{"compound": "FrRb2H3", "space_group": "P-3m1", "method": "HSE06 hybrid DFT", "computed electronic band gap [eV]": 3.3}
{"compound": "C3 Y2 Zr1", "space_group": "I4/mmm", "method": "HSE06 hybrid DFT", "computed electronic band gap [eV]": 0.0}
{"compound": "NbRh2Al3", "space_group": "P4/mmm", "method": "HSE06 hybrid DFT", "computed electronic band gap [eV]": 0.0}
{"compound": "MgZn4O5", "space_group": "I4/mmm", "system": "-0.75% biaxial strain in the (100) plane", "method": "optB88-vdW", "computed electronic band gap [eV]": 1.5, "expt.": "Mg0.2Zn0.8O (wurtzite, P63mc): band gap 3.58 eV (film, 300 K, UV-Vis transmittance and reflectance)"}